DFT results

formula, space group, functional, calculated Eg [eV], observed
SrGa₂Se₄ (strontium selenogallate), Cccm, DFT-HSE06, 2.78, -
Sr2SnS4, Ama2, r2SCAN+rVV10, 3.03, -
kesterite ZnCu₂SiTe₄, -, DFT-HSE06, 1.27, "ZnCu2SiTe4 (tetragonal, I-42m): band gap = 1.47 eV"
ordered K₁.₅Na₀.₅S, P-4m2, DFT-r2SCAN, 2.65, -
Hg₃Ag₂S₄, P-1, DFT-HSE06, 1.37, -
BiNaTe₂, I4/mcm, HSEsol, 0.18, -
PbNiGd, P-62m, DFT-r2SCAN, 0.00, -
NaAl(SO₄)₂ (sodium aluminum sulfate), C2/m, DFT-r2SCAN, 6.60, -
ullmannite-type IrSbS, -, G0W0 with spin-orbit coupling, 1.92, -
MgLiNaO₂, P3m1, DFT-HSE06, 4.64, -
Bi₃IrRh₂Zr₃, Imm2, DFT-HSE06, 1.49, -
perovskite RuYO₃, -, DFT-HSE06, 1.79, band gap = 0.07 eV (temperature dependence of resistivity)